Simulation summary

PBE0 predicts that scheelite-type RbIO₄ has an atomic volume of 19.8 Å3/atom. As measured, RbIO4 (I41/a) has a volume of 19.04 Å³/atom (diffraction).

DFT (PBE) predicts that La₂Sb (I4/mmm) has an atomic volume of 32.9 Å3/atom. When La2Sb (I4/mmm) is measured, the volume is 32.32 Å³/atom (diffraction).

hybrid DFT (HSE06) predicts that TlAgTe₂ (I-42d) has an atomic volume of 35.2 Å3/atom. Measurements on TlAgTe2 (I-4m2) find a volume of 29.23 Å³/atom (diffraction).

r2SCAN+rVV10 gives Ta₄NiSi (P4/mcc) an atomic volume of 15.6 Å3/atom.

DFT (r2SCAN) gives ZrBeC (P6₃/mmc) an atomic volume of 10.4 Å3/atom.

r2SCAN+U gives Fr₂Rb₂V₃F₁₀ (I4/mmm) an atomic volume of 16.9 Å3/atom.

DFT (r2SCAN) gives SrMnAsF (P4/nmm) an atomic volume of 19.4 Å3/atom.

r2SCAN+U predicts that Cr(SO₄)F (I-4) has an atomic volume of 10.4 Å3/atom.

DFT (r2SCAN) predicts that Na₂Mg₂TeO₆ (C222₁) has an atomic volume of 12.0 Å3/atom.

DFT (PBE) gives Ac₂Pt₂Pb (P4/mbm) an atomic volume of 27.8 Å3/atom.

DFT (r2SCAN) predicts that WMnCo₂ (Fm-3m) has an atomic volume of 12.7 Å3/atom.

DFT (r2SCAN) predicts that Zn₃CoO₄ (P3m1) has an atomic volume of 11.8 Å3/atom.

DFT (r2SCAN) gives Li2PtGe (F-43m) an atomic volume of 13.5 Å3/atom.

DFT (r2SCAN) predicts that SiO₂N (Cmc2₁) has an atomic volume of 12.8 Å3/atom.

r2SCAN+rVV10 gives Cu₂CdSnTe₄ (Pmn2₁) an atomic volume of 29.7 Å3/atom.

DFT (r2SCAN) gives trigonal PtBi₂ (P31m) an atomic volume of 26.8 Å3/atom. Measurements on PtBi2 (Pa-3) find a volume of 25.09 Å³/atom (diffraction).

r2SCAN+U+rVV10 predicts that FePdOCl₃ (Pmn2₁) has an atomic volume of 19.6 Å3/atom.

DFT (PBE) predicts that PbF₄ (I4/mmm) has an atomic volume of 17.1 Å3/atom. Experiment gives it a volume of 14.48 Å³/atom (diffraction).

DFT (PBE) predicts that CsBC₂O₆ (Cc) has an atomic volume of 14.3 Å3/atom.

r2SCAN+rVV10 gives CsZrBr₃ (P-6m2) an atomic volume of 32.5 Å3/atom.

DFT (r2SCAN) predicts that MgMn₂F₆ (C2/m) has an atomic volume of 12.3 Å3/atom.

DFT (r2SCAN) gives ZrCo₃Si₂ (P6/mmm) an atomic volume of 12.6 Å3/atom.

r2SCAN+U gives Ba2TiVO6 (I4mm) an atomic volume of 12.8 Å3/atom.

r2SCAN+rVV10 gives Na₂Zn(SeO₄)₂·2H₂O (P-1) an atomic volume of 10.5 Å3/atom. As measured, it has a volume of 10.91 Å³/atom (diffraction).

DFT (r2SCAN) predicts that CaCd(SeO₃)₂ (P2₁/c) has an atomic volume of 15.1 Å3/atom.

DFT (PBE) gives alpha-MnSe (Fm-3m) an atomic volume of 19.7 Å3/atom. Experiment gives it a volume of 20.66 Å³/atom (diffraction).

hybrid DFT (HSE06) gives YCuS2 (P212121) an atomic volume of 20.2 Å3/atom. Experiment gives YCuS2 (Pnma) a volume of 21.06 Å³/atom (diffraction).

r2SCAN+rVV10 gives CsRb₂Au₂Br (Cmcm) an atomic volume of 37.6 Å3/atom.

r2SCAN+rVV10 predicts that CoO2 (Pbcn) has an atomic volume of 8.3 Å3/atom. In the lab, CoO2 (Cm) shows a volume of 10.12 Å³/atom (diffraction).

DFT (r2SCAN) gives α-quartz SiO2 (P3221) an atomic volume of 12.6 Å3/atom. In experiments on SiO2 (P3221), the volume is 12.55 Å³/atom (diffraction).

DFT (r2SCAN) predicts that CaSi₃ (I4/mmm) has an atomic volume of 18.5 Å3/atom.

r2SCAN+rVV10 predicts that CsPaTe₃ (I4/mcm) has an atomic volume of 41.3 Å3/atom.